Simulation summary

Th2N2BrCl in P4mm, 1 + 1 superlattice / r²SCAN+SOC / orientationally averaged effective hole mass (harmonic average) 1.139 mₑ
monoclinic YScAlInN<sub>4</sub> in Pm, no. 6, superlattice, 2/2 stacking / r²SCAN / orientationally averaged effective hole mass (harmonic average) 2.312 mₑ
Ca2TeSe in P4/mmm, 1 + 1 superlattice / GGA-PBE / orientationally averaged effective hole mass (harmonic average) 0.331 mₑ
hydrophilite (CaCl<sub>2</sub>) / r²SCAN (remark: doubtful) / orientationally averaged effective hole mass (harmonic average) 3.625 mₑ
In4AlGaN6 in Pm, 1 + 1 superlattice / PBE+D3 (remark: doubtful: the gap is so narrow that the bands may be inverted) / orientationally averaged effective hole mass (harmonic average) 0.097 mₑ
CuAu-ordered Ga2PAs in P-4m2 / GLLB-SC / orientationally averaged effective hole mass (harmonic average) 0.182 mₑ
rhombohedral ordered Al<sub>0.5</sub>In<sub>0.25</sub>Ga<sub>0.25</sub>P<sub>0.5</sub>As<sub>0.5</sub> in R3m, no. 160, superlattice, 1/1 stacking / LDA / orientationally averaged effective hole mass (harmonic average) 0.192 mₑ
Ti2PdPtGeSi in P-4m2, 2 + 2 superlattice / LDA / orientationally averaged effective hole mass (harmonic average) 0.781 mₑ
monoclinic ordered Sn<sub>0.5</sub>Ge<sub>0.5</sub>Se<sub>0.25</sub>S<sub>0.25</sub>Te<sub>0.5</sub> in Pm, no. 6, superlattice, 1/1 stacking / rev-vdW-DF2 / orientationally averaged effective hole mass (harmonic average) 0.363 mₑ
trigonal ordered Cd<sub>0.25</sub>Hg<sub>0.25</sub>Zn<sub>0.5</sub>S<sub>0.5</sub>Se<sub>0.5</sub> in P3m1, no. 156, superlattice, 3/3 stacking / LDA / orientationally averaged effective hole mass (harmonic average) 0.198 mₑ
orthorhombic HfSiO<sub>4</sub> in Cmmm, no. 65 / GGA-PBEsol / orientationally averaged effective hole mass (harmonic average) 1.635 mₑ
PbSnSTe in R3m / GGA-PBE (remark: doubtful: the gap is so narrow that the bands may be inverted) / orientationally averaged effective hole mass (harmonic average) 0.105 mₑ
tetragonal ordered ZnS<sub>0.5</sub>Te<sub>0.25</sub>Se<sub>0.25</sub> in P-4m2, no. 115, superlattice, 1/1 stacking / GLLB-SC (remark: doubtful) / orientationally averaged effective hole mass (harmonic average) 0.495 mₑ
rhombohedral LiAgTa<sub>2</sub>O<sub>6</sub> in R-3, no. 148, superlattice, 2/2 stacking / GGA-PBEsol / orientationally averaged effective hole mass (harmonic average) 1.548 mₑ
rhombohedral Sb<sub>2</sub>FeGaO<sub>6</sub> in R3, no. 146 / GGA-PBE (remark: not the ground state; doubtful) / orientationally averaged effective hole mass (harmonic average) 1.940 mₑ
CsCl-type RbBr in Pm-3m / GGA-PBE / orientationally averaged effective hole mass (harmonic average) 1.295 mₑ
CsRbO2 in Pmmn, 3 + 3 superlattice / GGA-PBE / orientationally averaged effective hole mass (harmonic average) 2.831 mₑ
tetragonal Cs<sub>2</sub>SnCdI<sub>6</sub> in P4/m, no. 83 / GGA-PBE / orientationally averaged effective hole mass (harmonic average) 0.312 mₑ
rhombohedral ordered CsPbBr<sub>1.5</sub>Cl<sub>1.5</sub> in R-3m, no. 166, superlattice, 1/1 stacking / PBE+D3(BJ) / orientationally averaged effective hole mass (harmonic average) 0.164 mₑ
cubic LaAlO<sub>3</sub> in Pm-3m, no. 221 / r²SCAN (remark: doubtful) / orientationally averaged effective hole mass (harmonic average) 0.913 mₑ
defect chalcopyrite CdGa<sub>2</sub>S<sub>4</sub> in I-4, no. 82 / GGA-PBEsol / orientationally averaged effective hole mass (harmonic average) 0.487 mₑ [measured: hole mass = 0.59 m_e (single crystal, 10 K, analysis of measured exciton spectra)]
ZnCdHg2S4 in Pm, 2 + 2 superlattice / PW91 / orientationally averaged effective hole mass (harmonic average) 0.176 mₑ
monoclinic ordered Ga<sub>0.5</sub>Al<sub>0.5</sub>As<sub>0.25</sub>P<sub>0.5</sub>Sb<sub>0.25</sub> in Pm, no. 6 / LDA (remark: doubtful: the gap is so narrow that the bands may be inverted) / orientationally averaged effective hole mass (harmonic average) 0.175 mₑ
tetragonal ordered Hf<sub>0.5</sub>Zr<sub>0.5</sub>PdSn in P-4m2, no. 115, superlattice, 2/2 stacking / GGA-PBEsol / orientationally averaged effective hole mass (harmonic average) 0.540 mₑ